Computed values

Q: What does GGA-PBEsol give for N2OSiTi (Cc, No. 9) (+2.4% biaxial strain parallel to (001), zero out-of-plane strain) (remark: without LO-TO splitting)?
A: The maximum zone-center phonon frequency (no LO-TO splitting) is 894 1/cm.

Q: What does HSE06@PBE give for AlAs3BGa (P3m1, No. 156)?
A: The computed min. direct gap is 0.838 eV.

Task: estimate the GW (G₀W₀@PBE) result for CsLiN2Sn (P-4m2, No. 115) (biaxially strained by +0.5% in the (001) plane).
Answer: computed energy gap 1.10 eV

Task: estimate the GGA-PBE result for N3TiZr2 (P21/m, No. 11).
Answer: density of states within about 0.4 eV of the Fermi energy 0.363 states/eV per atom

Q: What does BLYP give for a sheet of Sb2S3 (+0.8% uniaxial strain along a shortest lattice vector)?
A: The ionization energy is 5.73 eV.

Q: What does HSE06@PBE give for CdMgSe2 (P3m1)?
A: The computed energy gap is 2.24 eV.

Q: What does r²SCAN give for TiNbCo6 (P4/mmm) (-0.75% biaxial strain in the (001) plane)?
A: The density of states within about 0.2 eV of the Fermi energy is 0.790 states/eV per atom, the E_strain is 1.650 meV per atom and the mean in-plane normal stress in the tension-positive convention is -2.849 GPa.

Task: estimate the DFT-LDA result for HfS2 (hafnium(IV) sulfide) (P63mc, No. 186).
Answer: computed energy gap 0.69 eV
Measurements on HfS2 (P-3m1) find a band gap of 1.96 eV (n-type).

Q: What does SevenNet-0 (machine-learned potential) give for CoAl2 (I4/mmm)?
A: The formation energy per atom is -0.47 eV/atom.

Q: What does PET-OMat-S (machine-learned potential) give for Mn3PtRu2Sb3 (P3m1, No. 156)?
A: The formation energy per atom is -0.09 eV/atom.

Task: estimate the r²SCAN result for CrLa2O6 (I-42m, No. 121) (biaxially strained by -0.5% in the (001) plane).
Answer: computed min. direct gap 2.675 eV
In experiments on unstrained CrLa2O6 (C2/c), the band gap is 2.39 eV (powder, diffuse reflectance absorption edge).

Q: What does DFT-LDA give for a two-dimensional crystal of InI (indium monoiodide) (uniaxially strained in-plane by +1%, normal to a shortest lattice vector, remaining dimensions unchanged)?
A: The ionization energy is 4.83 eV.

Task: estimate the GGA-PBEsol result for AlGaS6Sc2 (R3, No. 146) (-1% strain applied along the [0001] axis).
Answer: length of lattice vector a 6.310 angstrom, unit-cell edge length c 16.62 angstrom, ρ 3.295 g/cm^3, avg. NN distance rNN 2.407 angstrom, shortest center-to-vertex distance in the Ga coordination polyhedron 2.379 angstrom and d_max from Ga to its first coordination shell 2.615 angstrom

Q: What does SCAN give for CsI6RbTe (F-43m, No. 216) (+4.5% strain applied along the [001] axis)?
A: The computed min. direct gap is 1.671 eV.

Task: estimate the SevenNet-0 (machine-learned potential) result for PbTiO2Se (Pmm2).
Answer: formation energy per atom -1.73 eV/atom

Q: What does DFT-LDA give for 1T-stannic selenide (P-3m1, No. 164) (-0.75% strain applied along the [1-100] axis)?
A: The computed min. direct gap is 0.771 eV.
When unstrained SnSe2 (CdI2 type (C6), P-3m1) is measured, the smallest direct gap is 1.62 eV (direct transition, optical absorption).

Task: estimate the GGA-PBE result for Al3Ga2InN6 (Cm, No. 8).
Answer: length of lattice vector a 11.92 angstrom, b 3.221 angstrom, unit-cell edge length c 7.659 angstrom, ρ 4.900 g/cm^3, avg. NN distance rNN 1.929 angstrom and β angle of the conventional unit cell 105.0 degrees

Q: What does PW91 give for O6PbSnSr2 (Pmm2, No. 25)?
A: The cell volume per atom is 15.5 Å³/atom.

Task: estimate the EAM (force field) result for Fe2PtNi (I4/mmm) (remark: without LO-TO splitting).
Answer: maximum zone-center phonon frequency (no LO-TO splitting) 269 1/cm

Task: estimate the DFT-LDA result for CsTlPtCl3Br3 (R3m) (remark: without LO-TO splitting).
Answer: maximum zone-center phonon frequency (no LO-TO splitting) 327 1/cm

Task: estimate the DFT-LDA result for Sn4S2TeSe (Pm) (+2.4% biaxial strain in the (001) plane, other dimensions held).
Answer: orientationally averaged effective hole mass (harmonic average) 1.492 m_e

Q: What does GGA-PBEsol give for AlLa2O6Sc (R-3, No. 148) (biaxially strained by -1% in the (0001) plane)?
A: The E_strain is 3.037 meV per atom and the mean in-plane normal stress in the tension-positive convention is -3.850 GPa.

Q: What does MACE-MPA-0 (machine-learned potential) give for a two-dimensional crystal of AgBiClP (under an in-plane biaxial strain of +1%)?
A: The minimum optical phonon frequency ω_min at the Γ point (imaginary modes negative) is -39.18 1/cm.

Task: estimate the PET-OMAD-S (machine-learned potential) result for B4Ir5 (P63/mmc, No. 194) (biaxially strained by +1% in the (0001) plane).
Answer: E_strain 1.702 meV per atom and mean in-plane normal stress in the tension-positive convention 2.428 GPa

Q: What does GGA-PBE give for CdNa2Si (F-43m, No. 216)?
A: The Hill-averaged shear modulus GH is 14.83 GPa, the Hill Young's modulus EH is 38.65 GPa, the elastic constant C11 is 50.39 GPa, the elastic constant C12 is 23.94 GPa, the elastic constant C44 is 16.00 GPa and the Poisson's ratio (Voigt–Reuss–Hill average) is 0.303.

Q: What does GGA-PBEsol give for β-quartz silicon(IV) oxide (biaxially strained by +0.5% in the (0001) plane)?
A: The minimum optical phonon frequency ω_min at the Γ point (imaginary modes negative) is -56.38 1/cm.

Task: estimate the SevenNet-0 (machine-learned potential) result for CdGa5P4 (R3m, No. 160).
Answer: formation energy per atom -0.28 eV/atom

Q: What does r²SCAN give for La2Ti2O7 (Cmc21) (+2% biaxial strain in the (001) plane)?
A: The computed min. direct gap is 3.113 eV.
In the lab, unstrained La2Ti2O7 (monoclinic perovskite, P21) shows a band gap of 3.8 eV.

Task: estimate the GGA-PBEsol result for Al2Ga5InN8 (I-4m2, No. 119) (+1% biaxial strain parallel to (001), zero out-of-plane strain).
Answer: avg. NN distance rNN 1.938 angstrom, shortest center-to-vertex distance in the N coordination polyhedron 1.894 angstrom and d_max from N to its first coordination shell 2.101 angstrom

Q: What does DFT-LDA give for Pd3Ag3Sn2 (Pmm2) (-1.6% biaxial strain in the (100) plane)?
A: The density of states within about 0.2 eV of the Fermi energy is 0.410 states/eV per atom.

Q: What does GGA-PBEsol give for alpha-caesium lead bromide (+1.5% biaxial strain parallel to (001), zero out-of-plane strain)?
A: The orientationally averaged effective hole mass (harmonic average) is 0.128 m_e.
As measured, unstrained CsPbBr3 (Pnma) has a hole mass of 0.26 m_e (angle-resolved photoelectron spectroscopy).

Q: What does r2SCAN+D3(BJ) give for 1T-titanium(IV) selenide (P-3m1, No. 164)?
A: The cell volume per atom is 21.8 Å³/atom.
As measured, it has a volume of 21.60 Å³/atom (diffraction).